TM gives Ni2Mo3 [C2/m] (remark: doubtful: it includes the strain energy of another functional's geometry) a formation energy of 0.00 eV per atom.
hybrid DFT (HSE06) predicts that IrEuGe2 [R-3m] has a formation energy of -0.63 eV per atom.
SG4 gives rhombohedral LaAlO3 [R-3c] (-1.5% biaxial strain in the (0001) plane) a volume of 10.5 Å³ per atom. In the lab, unstrained LaAlO3 (R-3c) shows a volume of 10.85 Å³/atom (diffraction).
OFR2 predicts that Al2Ir [C2/m] (on the lattice of Al2Cu) has a calculated band gap of 0.00 eV.
BEEF-vdW predicts that Hf2Nb5 [R-3m] has a density of states within about 0.2 eV of the Fermi level of 1.553 states/eV per atom.
DFT (r2SCAN) predicts that PbB2SnO6 [R-3] (under uniaxial strain of +1% in the [0001] direction) has a lattice constant a of 4.967 Å, a lattice constant c of 17.10 Å, a density of 6.046 g/cm³, a mean distance to the nearest neighbour of 1.564 Å, a shortest distance from B to its first shell of neighbours of 1.376 Å and a longest distance from B to its first shell of neighbours of 1.376 Å.
DFT (r2SCAN) predicts that ZnNiAgLa [R3m] has a phonon-limited resistivity at 300 K of 26.3 μΩ cm.
DFT (r2SCAN) predicts that ordered BaSn0.5Ge0.5 [Amm2] ((001) in-plane biaxial strain of +1.5%) has a density of states within about 0.2 eV of the Fermi level of 0.286 states/eV per atom, a mean Fermi velocity of 3.199 10⁵ m/s, an energy relative to the unstrained cell of 3.163 meV/atom and a mean in-plane stress, positive in tension of 0.963 GPa.
OFR2 predicts that Ga2CaAs2O7 [R32] has a volume of 15.1 Å³ per atom.
DFT (PBEsol) gives TiNbGe2 [P2/m] a lowest optical phonon at the zone centre (negative if imaginary) of 47.80 cm⁻¹, an electron-phonon coupling constant λ of 0.643 and an electrons' mean free path at 300 K of 3.942 nm.
HSE12s gives NaTiFeBiO6 [R3] (remark: doubtful: the run may have ended in a false, metastable or unconverged electronic or spin state) a largest spin moment on one atom of 2.335 μB.
PET-OMat-S (machine-learned potential) gives Ga4AlSb2As3 [R3m] (remark: without LO-TO splitting) a highest zone-center phonon of 350 cm⁻¹.
HSE03 gives Ca3AlO [Pm-3m] (+0.5% uniaxial strain along [110]) a lowest optical phonon at the zone centre (negative if imaginary) of 151.3 cm⁻¹.
EAM (force field) predicts that FeCoAl2 [Fm-3m] (at 5 GPa) has a lowest optical phonon at the zone centre (negative if imaginary) of 207.6 cm⁻¹.
DFT (PBEsol) predicts that BeCd4Te5 [Imm2] has an electron effective mass of 0.09 electron masses.
PET-MAD-S 1.6+D3(BJ) (machine-learned potential) gives hexagonal lanthanum sesquioxide [P-3m1] (under uniaxial strain of -0.75% in the [1-100] direction) an energy relative to the unstrained cell of 0.175 meV/atom and a uniaxial stress, positive in tension of -0.514 GPa.